First-principles data

formula, space group, case, theory, remark, result, observed
LaIn3, Pm-3m, +4.5% uniaxial strain along [110], r²SCAN, -, volume 27.7 Å³ per atom, -
B1 barium selenide, -, +0.5% biaxial strain in the (001) plane, PET-MAD-S 1.6 (machine-learned potential), -, volume 36.8 Å³ per atom, unstrained BaSe (Fm-3m): volume 35.94 Å³/atom (diffraction)
Au, Fm-3m, at 1.5 GPa, MS2, -, theoretical band gap 0.00 eV, "Au (Fm-3m) at ambient pressure: band gap 0 eV (a metal, no gap)"
TiAl2, I4/mmm, -, GGA-PBEsol, -, "resistivity times mean free path, ρλ (in the basal plane) 12.27 10⁻¹⁶ Ω m²; resistivity times mean free path, ρλ (along c) 13.79 10⁻¹⁶ Ω m²", -
HfNiGe, F-43m, -, SCAN, -, mean electron effective mass 0.62 electron masses, -
HfSiC2, P-4m2, -, GGA-PBEsol, -, lowest optical phonon at the zone centre (negative if imaginary) 210.3 cm⁻¹, -
GaAl2P3, I-4m2, "+1.6% uniaxial strain along [001], other dimensions held", PBE0@PBE, "doubtful: the k-mesh, or the interpolation on it, may be too coarse", theoretical smallest direct gap 3.305 eV, -
rock-salt calcium sulphide, Fm-3m, at 1 GPa, AM05, -, theoretical smallest direct gap 3.009 eV, "CaS (NaCl type, Fm-3m) at ambient pressure: smallest direct gap 5.34 eV (single crystal, 2 K, direct gap at X point)"
Nb2AlC MAX phase, P63/mmc, on the lattice of Nb2GaC, GGA-PBE, -, density of states within about 0.2 eV of the Fermi level 0.399 states/eV per atom, -
AgInTe2, I-42d, -, PET-OMAD-S (machine-learned potential), -, bulk modulus 40 GPa, bulk modulus 34.01 GPa (powder)
Pd, Fm-3m, at 2 GPa, r²SCAN, -, electron-phonon coupling constant λ 0.383; electrons' mean free path at 300 K 8.064 nm, -
zinc-blende beryllium sulphide, -, -, HSE06, -, theoretical band gap 4.06 eV, band gap 5.5 eV